Calculated properties

crystal & symmetry & system & theory & remark & result & measured \\
\hline
GaAlAs2 & P3m1, #156 & - & PBE0 & - & calculated band gap 2.0 eV & - \\
LaPbGe & P-6m2, #187 & - & PET-OMat-S (machine-learned potential) & without LO-TO splitting & highest-frequency Γ mode without LO–TO splitting 152 cm-1 & - \\
WSSe & P2/m, #10 & - & vdW-DF-C09 & - & mean atomic volume 19 Å³ per atom & - \\
FeCoMn2 & F-43m, #216 & - & r²SCAN & doubtful & mean atomic volume 13 Å³ per atom & - \\
W3MoS8 & Imm2, #44 & +1.5% biaxial strain in the (010) plane & GFN1-xTB (tight binding) & - & mean atomic volume 18 Å³ per atom & - \\
Ni2In3 & P-3m1, #164 & - & GGA-PBE & - & mean atomic volume 18 Å³ per atom & volume = 17.65 Å³/atom (diffraction) \\
KFe2S6 & Fd-3m, #227 & at 8 GPa & GGA-PBE & not the ground state & density of states within about 0.4 eV of the Fermi energy 0.750 states/eV per atom; spin polarization near the Fermi level -23.69 %; maximum site-projected spin moment 1.257 μB & - \\
CuP2 & P21/c, #14 & +0.5% biaxial strain in the (010) plane & GGA-PBE & doubtful & average in-plane stress (tensile positive) 0.943 GPa & - \\
HfTi3Si3Ge & Pm, #6 & +1% uniaxial strain along [001] & PET-OMAD-S (machine-learned potential) & - & mean atomic volume 15 Å³ per atom & - \\
VNbCSi & R3m, #160 & -1% biaxial strain in the (0001) plane & r²SCAN & - & density of states within about 0.2 eV of the Fermi energy 0.906 states/eV per atom; mean magnitude of the group velocity on the Fermi surface 3.459 10⁵ m/s & - \\
Mg3F2Br4 & I4/mmm, #139 & +2.4% biaxial strain in the (001) plane, other dimensions held & GGA-PBEsol & - & calculated band gap 3.2 eV & - \\
RbK5Cl6 & C2/m & - & GGA-PBE & - & calculated minimum direct band gap 5.258 eV & - \\
baddeleyite-type TiO2 & - & - & GGA-PBE & - & hole effective mass (harmonic mean over directions) 1.034 mₑ & TiO2 (anatase, I41/amd): hole mass = 0.8 m_e \\
SnFeGe & Ima2, #46 & no spin & LDA (VWN) & doubtful: it includes the strain energy of another functional's geometry & energy relative to the ferromagnetically initialized state 66.41 meV per Fe atom & - \\
cooperite (PtS) & - & +2% biaxial strain in the (001) plane & GFN1-xTB (tight binding) & doubtful: it relaxed to a cell whose proportions differ from the given one's by over 8% & E_strained − E_unstrained 3.598 meV atom⁻¹; average in-plane stress (tensile positive) 1.586 GPa & - \\
La3Ti3Al2C2 & P4mm & - & GGA-PBE & - & mean atomic volume 20 Å³ per atom & - \\